r2SCAN+rVV10 predicts that UTl2Li2Se4 in #12 has an average net Bader charge per Li atom of 0.87 e, an average net Bader charge per Tl atom of 0.56 e, an average net Bader charge per U atom of 1.97 e and an average net Bader charge per Se atom of -1.21 e.
r2SCAN shifted to the HSE06 gap gives Bi3O4Br in #52 a refractive index in the long-wavelength limit of 2.25, an electronic dielectric constant of 5.08, an optical constant n at 589 nm of 2.35, a Δn(λ → ∞) of 0.033, an optical anisotropy Δn (589 nm) of 0.034 and a ν_d of 18.
r2SCAN+rVV10 gives BiCa2S in #166 an Im ε_inter at ħω = 3 eV of 3.7 and an Im ε_inter at ħω = 5 eV of 7.2.
r²SCAN gives Al2Sc5Sb in #140 a DOS(E_F) (with SOC) of 0.72 per eV per atom.
Experimentally, Li2FeSiO4 (Pmn21) has a Néel temperature of 25 K (Pmn21) and a Curie-Weiss temperature of -93.5 K (Pmn21). r2SCAN+U predicts that Li2FeSiO4 in Pmn21 has an AFM–PM transition temperature T_N of 8.7 K, a mean-field estimate of the ordering temperature of 16 K, a θ_CW of -18 K, a total magnon bandwidth W_mag of 2.4 meV and a speed of the fastest magnons of 1.4 km s⁻¹.
r2SCAN+rVV10 predicts that Ac2YTl3S6 in #12 has a mean energy of the filled actinium 5f states measured from the valence band edge of -3.14 eV, a per-atom electron population of the occupied S(3p) states of 4.7 and a mean energy of the filled sulfur 3p states measured from the valence band edge of -2.13 eV.
r²SCAN predicts that TiCrSe3 in #11 has an atomic volume of 20.8 Å^3/atom.
r²SCAN gives SnPt6La2B in #166 a stiffness matrix element C11 of 211 GPa, a stiffness matrix element C12 of 98.0 GPa, a stiffness matrix element C13 of 109 GPa, a stiffness matrix element C33 of 182 GPa, a stiffness matrix element C44 of 51.4 GPa and a stiffness matrix element C14 of -14.7 GPa.
r²SCAN gives Ga2La8Sb in #12 an atomic volume of 31.1 Å^3/atom.
r2SCAN+U gives TiPuBa2O6 in #225 an abs(m_spin) on Pu (SOC) of 3.35 μ_B and a total spin moment (SOC included) of 3.84 μB per formula unit.
r2SCAN+U predicts that Ca2NpMoO6 in P21/c has a per-atom electron population of the occupied O(2p) states of 4.9 and a mean energy of the filled oxygen 2p states measured from the valence band edge of -3.72 eV.
r²SCAN predicts that Ni3MnSr2Ge4 in #115 has a plasma energy of 4.16 eV, a v_F,rms of 4.94 ×10⁵ m/s, a ρ_0 × λ of 14.5 ×10⁻¹⁶ Ω m², a minimum unscreened plasma frequency of 2.52 eV, a max. plasma freq. of 4.77 eV and a ρ_0λ along the best axis of 10.9 ×10⁻¹⁶ Ω m².
r²SCAN gives AgCuZrSe3 in P21/m a bulk modulus B of 42 GPa.
r²SCAN gives Hf2MgSc2 in #166 a DOS(E_F) (with SOC) of 0.86 per eV per atom and a cohesive energy per atom with spin-orbit coupling (SOC) of 4.32 eV per atom.
In the lab, SiO2 (P3121) shows a formation enthalpy of -910.9 kJ/mol (298 K, Kubaschewski thermochemical tables). r²SCAN gives SiO2 in I-4 an E_f of -3.01 eV per atom.
r²SCAN predicts that Ag2CdC2O6 in #148 has an average net Bader charge per Ag atom of 0.71 e, an average net Bader charge per Cd atom of 1.45 e, an average net Bader charge per C atom of 2.35 e and an average net Bader charge per O atom of -1.26 e.
r²SCAN gives Mg4CaBa5 in #123 an EFG tensor eigenvalue V_zz for Ca of 0.39 ×10²¹ V/m², a calcium electric field gradient (EFG) asymmetry parameter of 0.00, a Ca quadrupolar coupling constant C_Q (absolute value) of 0.388 MHz and a highest NQR transition frequency for Ca of 0.083 MHz.
r2SCAN+rVV10 predicts that C6H8KN5O2 in #15 has an O–H nearest-neighbor distance of 0.98 Å, a C–H nearest-neighbor distance of 1.08 Å, a nearest-neighbour N–N distance of 1.31 Å, a C–N nearest-neighbor distance of 1.34 Å, a nearest-neighbour C–C distance of 1.38 Å and a K–O nearest-neighbor distance of 2.69 Å.
r²SCAN predicts that TaNd3O7 in #63 has a bulk modulus B of 141 GPa.
r2SCAN+U+rVV10 predicts that Mn2NiI6 in #12 has an energy above the convex hull of 10 meV atom⁻¹, a ρ_calc of 5.25 g cm⁻³ and a ΔE_f with SOC of -0.633 eV per atom.
r²SCAN predicts that ZnAu6Ba2Si in #225 has a DOS(E_F) (with SOC) of 0.25 per eV per atom.
r2SCAN+rVV10 shifted to the HSE06 gap predicts that HoRb3Sb2Te6 in #12 (remark: 4f levels left out) has a theoretical blueshift of the absorption onset from the bandgap of 0.19 eV, a photon energy at which the direct absorption coefficient reaches 10 μm⁻¹ of 2.10 eV and an ideal solar cell efficiency for a 0.5 μm thick absorber with direct absorption only of 19.5 %.
r2SCAN+rVV10 predicts that C6H24F6N2O2Sn in #12 has an average net Bader charge per N atom of -1.11 e, an average net Bader charge per H atom of 0.21 e, an average net Bader charge per Sn atom of 2.82 e, an average net Bader charge per C atom of 0.24 e, an average net Bader charge per O atom of -1.25 e and an average net Bader charge per F atom of -0.77 e.
r2SCAN+rVV10 predicts that InPd4Sb12 in #204 has an antimony electric field gradient (EFG) asymmetry parameter of 0.79, a Sb quadrupolar coupling constant C_Q (absolute value) of 100 MHz and a highest NQR transition frequency for Sb of 27.4 MHz.
r²SCAN predicts that GaAg4Mg3 in #139 has an Im ε_inter at ħω = 0.5 eV of 85, an Im ε_inter at ħω = 0.75 eV of 31, an Im ε_inter at ħω = 1 eV of 29, an Im ε_inter at ħω = 1.25 eV of 16, an Im ε_inter at ħω = 1.5 eV of 15 and an Im ε_inter at ħω = 2 eV of 23.
r²SCAN gives Nb5RhIr4 in P4/mmm an Im ε_inter at ħω = 3 eV of 25 and an Im ε_inter at ħω = 5 eV of 14.
r²SCAN predicts that CuPd2Rh in #123 has an absorption cross section per unit volume of a small sphere in water from 400 to 700 nm of 13 μm²/μm³ and an absorption cross section per unit volume of a small sphere in water from 700 to 1350 nm of 2.8 μm²/μm³.
r²SCAN gives FeMn3N3 in #194 a per-atom electron population of the occupied Mn(3d) states of 5.3, a Mn 3d-band center vs. E_F (occupied states) of -3.51 eV, a per-atom electron population of the occupied Fe(3d) states of 6.3, a Fe 3d-band center vs. E_F (occupied states) of -3.46 eV, a per-atom electron population of the occupied N(2p) states of 4.4 and a N 2p-band center vs. E_F (occupied states) of -5.34 eV.
r2SCAN+rVV10 gives 121Sb Mössbauer spectroscopy of Ca5SbP2 in #140 an antimony isomer shift referenced to InSb of 1.57 mm/s, a quadrupole coupling eQV_zz at the Sb site of 1.64 mm/s, an EFG tensor eigenvalue V_zz for Sb of -3.74 ×10²¹ V/m² and an antimony electric field gradient (EFG) asymmetry parameter of 0.00.
r²SCAN gives Ga2CuIr2NiTi2 in #115 a per-atom electron population of the occupied Ti(3d) states of 2.9, a Ti 3d-band center vs. E_F (occupied states) of -2.64 eV, a per-atom electron population of the occupied Ni(3d) states of 8.8, a Ni 3d-band center vs. E_F (occupied states) of -2.58 eV, a per-atom electron population of the occupied Ir(5d) states of 8.0 and an Ir 5d-band center vs. E_F (occupied states) of -3.42 eV.
r2SCAN+rVV10 gives PuTlNa2I6 in #146 a net magnetization of 0.14 T.
r²SCAN gives Pt2MoV in #123 an E_f of -0.46 eV per atom.